MACE-MPA-0 (machine-learned potential) run on Ti3Si3CN5 (space group No. 156) finished: formation enthalpy = -0.85 eV per atom
DFT (PBEsol) run on PtPdSi2 (space group No. 11), (100) plane strained biaxially by -1% finished: DOS within ~0.2 eV of EF = 0.240 states/eV per atom, strain-induced change in total energy = 2.852 meV/atom, avg. in-plane stress (+ = tension) = -2.936 GPa
r2SCAN+D4 run on C16H8F4I2N2O2 (space group No. 2) finished: harmonic mean of the directional hole effective masses = 1.648 m_e
DFT (r2SCAN) run on SnGe3Pb6 (space group I-4m2), +1.5% biaxial strain in the (001) plane finished: ε⊥ (normal to the (001) plane) = -1.774 %
SevenNet-0 (machine-learned potential) run on LuTiTaO6 (space group No. 163) (remark: without LO-TO splitting) finished: highest optical phonon frequency at Γ = 726 1/cm
DD-RSH-CAM run on Mg2HgZnS4 (space group No. 8), (010) biaxial strain, ε∥ = +3%, ε⊥ = 0 finished: calculated VBM–CBM gap = 2.64 eV
rev-vdW-DF2 run on Pt3SeS3Te2 (space group No. 156), P3m1 ordering, 17% unlike pairs finished: atomic volume = 20.4 Å3/atom
rev-vdW-DF2 run on CoTeBr (space group P21/m) finished: lowest optical-branch frequency at the BZ center (negative for an imaginary mode) = 94.06 1/cm
mTASK run on Pt2ZnGe2 (space group No. 164), at p = 6 GPa finished: calculated VBM–CBM gap = 0.00 eV
LAK run on CsRbAg2SSe (space group No. 38) finished: calculated VBM–CBM gap = 2.07 eV
PET-OMat-S (machine-learned potential) run on Ti8Cr (space group No. 139) finished: lowest optical-branch frequency at the BZ center (negative for an imaginary mode) = -76.15 1/cm
DFT (PBEsol) run on Ti4Pd4Cu4Ga2AlIn (space group No. 121), using the Zr4Pd4Cu4Ga2AlIn cell parameters finished: DOS within ~0.4 eV of EF = 0.540 states/eV per atom
hybrid DFT (HSE06) run on M-type lutetium tantalate (space group No. 15), (100) plane strained biaxially by +1% finished: atomic volume = 12.1 Å3/atom [experiment: unstrained LuTaO4 (P2/c): volume = 11.92 Å³/atom (diffraction)]
DFT (r2SCAN) run on Sc4PdCu2Ga (space group R-3m), -0.5% biaxial strain in the (11-20) plane finished: lattice constant c = 22.69 angstrom, mass density = 5.689 g/cm³, average distance from each atom to its closest neighbor = 2.810 angstrom, shortest bond length from Cu to its first coordination sphere = 2.801 angstrom, longest Cu–X distance (X = first-shell neighbor) = 3.317 angstrom, ε⊥ (normal to the (11-20) plane) = 0.404 %
r2SCAN+rVV10 run on MoB (space group I41/amd) finished: formation enthalpy = -0.54 eV per atom [experiment: formation enthalpy = -104 kJ/mol (at 298 K)]
MACE-MPA-0 (machine-learned potential) run on AgCu2 (space group No. 63) finished: GH = 28.18 GPa, Young's modulus (Voigt–Reuss–Hill average) = 77.65 GPa, VRH Poisson's ratio = 0.378, polycrystalline longitudinal elastic wave velocity vl = 3.951 km/s, polycrystalline shear wave velocity = 1.751 km/s, θD^el = 243.2 K
PET-OMat-S (machine-learned potential) run on Ru2PtNiSi4 (space group No. 38) finished: atomic volume = 13.3 Å3/atom
Stillinger-Weber (force field) run on Cd4HgTe2Se3 (space group No. 8) finished: lowest optical-branch frequency at the BZ center (negative for an imaginary mode) = 30.58 1/cm
rev-vdW-DF2 run on SbAs5S3Se6 (space group No. 8), under uniaxial strain of -3% in the [100] direction finished: atomic volume = 22.7 Å3/atom
MACE-MPA-0 (machine-learned potential) run on Cd3Be3SSe5 (space group Cm) (remark: without LO-TO splitting) finished: highest optical phonon frequency at Γ = 519 1/cm
r2SCAN+D3(BJ) run on C10H12N2 (space group No. 9), at p = 1 GPa finished: longest H–X distance (X = first-shell neighbor) = 1.096 angstrom, (V − V0)/V0 = -4.988 %
DFT-LDA run on TaIr7 (space group No. 225) (remark: doubtful: it includes the strain energy of another functional's geometry) finished: formation enthalpy = -0.27 eV per atom
hybrid DFT (HSE06) run on Sc3Ru2Ga (space group No. 123), (001) biaxial strain, ε∥ = +2%, ε⊥ = 0 finished: DOS within ~0.2 eV of EF = 0.355 states/eV per atom, strain-induced change in total energy = 12.81 meV/atom, avg. in-plane stress (+ = tension) = 5.635 GPa
DFT (r2SCAN) run on Cu2FeGaSe4 (space group No. 121) finished: magnetic moment = 0.54 μB per atom